Calculated properties

Within GGA-PBEsol, Na2CO3 [C2/m] (+3% uniaxial strain along [001]) (remark: without LO-TO splitting) is found to have a highest-frequency Γ mode without LO–TO splitting of 1435 cm-1. Experimentally, Na2CO3 (C2/m) has a highest zone-centre phonon of 1425 cm⁻¹ (film, 80 K, infrared absorption).
Within LDA, CuI [P4/nmm] (remark: without LO-TO splitting) is found to have a highest-frequency Γ mode without LO–TO splitting of 169 cm-1. As measured, CuI (F-43m) has a highest zone-centre phonon of 126 cm⁻¹ (300 K, inelastic neutron scattering).